DFT results

We ran HSE12 on orthorhombic La₂Ag₄ZnIn₃ (space group Amm2, orthorhombic) ([100], [010] shear strain component = +6.75%) and found that its calculated VBM–CBM gap is 0.0 eV.
When triclinic ordered TaAs₀.₂₅P₁.₇₅ (space group P1, triclinic) is calculated with MACE-MPA-0 (machine-learned potential), the shear sound speed (polycrystalline) is 2.949 km/s and the Debye characteristic temperature from elastic data is 386.7 K.
When trigonal TaNb₂VC₄ (space group P3m1, trigonal) is calculated with r²SCAN, the DOS near E_F (about ±0.2 eV) is 0.632 states/eV per atom.
When orthorhombic Fr₂NaGaCl₃F₃ (space group Fmm2, orthorhombic) is calculated with PBEsol, the conduction-band effective mass is 0.45 m0.
When tetragonal CdBeZn₂O₄ (space group I-42m, tetragonal) is calculated with HSE06, the ΔE_f is -1.7 eV per atom.
We ran PBEsol+SOC on monoclinic Mg₂Mn₂S₃Te (space group Pm, monoclinic) and found that its magnetic moment is 0.0 μ_B/atom.
When hexagonal SrCdOTe (space group P6₃mc, hexagonal) is calculated with r²SCAN, the ε(0) is 12.
We ran HSE06 on HfTiSi2S8 (space group I-4m2) (-1.5% uniaxial strain along [100]) and found that its calculated direct gap E_g,dir is 2.034 eV.
We ran r2SCAN+D3(BJ) on BCl3 (space group P63/m) (at 2 GPa) and found that its calculated direct gap E_g,dir is 5.170 eV.
We ran PBEsol on NaSbS2 (space group Pm) and found that its atomic volume is 23 Å^3/atom. Experiment gives NaSbS2 (P-1) a volume of 23.95 Å³/atom (diffraction).
We ran PBEsol on CuPdSn8 (space group C222) and found that its atomic volume is 23 Å^3/atom.
When CdHg3Te4 (space group P-4m2) is calculated with PBEsol, the atomic volume is 35 Å^3/atom.